Calculated properties

DFT (PBEsol) gives TiHfO4 (Pnc2) (-1.2% isotropic strain within the (001) plane) a V/N of 11.0 Å^3/atom.
In the lab, unstrained Ni (Fm-3m) shows a volume of 10.94 Å³/atom (diffraction). DFT (PBE) predicts that Ni (uniaxial [110] strain of -0.75%) has a V/N of 10.8 Å^3/atom.
PET-OMAD-S (machine-learned potential) gives Al3GaP2As2 (Fmm2) a V/N of 21.6 Å^3/atom.
EAM (force field) gives Al6TaTi (P4/mmm) a V/N of 16.8 Å^3/atom.
rigid-ion Morse (force field) predicts that SnSi3O8 (P3) has a V/N of 18.5 Å^3/atom.
GFN1-xTB (tight binding) gives SnSi7C8 (P3m1) a V/N of 11.5 Å^3/atom.
MACE-MPA-0 (machine-learned potential) gives Co6NbTa (P4/mmm) a V/N of 12.2 Å^3/atom.
SevenNet-l3i5 (machine-learned potential) gives Pt3ZrSi4 (Pm) (+1.5% isotropic strain within the (001) plane) a V/N of 16.6 Å^3/atom.
PET-OMAD-S (machine-learned potential) predicts that Ga3InN3As (P3m1) (uniaxial [0001] strain of +2.4%) has a V/N of 15.1 Å^3/atom.
DFT-LDA predicts that ZnCdO2 (P3m1) (pressure: 10 GPa) has a V/N of 12.6 Å^3/atom.
DFT-LDA gives Ti2CaSrO6 (I-42m) (pressure: 4 GPa) a V/N of 10.9 Å^3/atom.
DFT (PBE) predicts that AuPd (R-3m) (+2.25% isotropic strain within the (10-10) plane) has a V/N of 16.9 Å^3/atom.
DFT (PBEsol) gives RuMoGe2 (P21) a V/N of 14.6 Å^3/atom.
PET-OMat-S (machine-learned potential) predicts that Cd2Zn2S3Se (P3m1) (+1.2% uniaxial strain along [1-100]) has a V/N of 24.1 Å^3/atom.
PBE+U gives CrSO4 (Pnma) a V/N of 13.0 Å^3/atom.
MACE-MPA-0 (machine-learned potential) predicts that AlGa6Sb7 (Imm2) (+0.5% isotropic strain within the (001) plane) has a V/N of 30.0 Å^3/atom.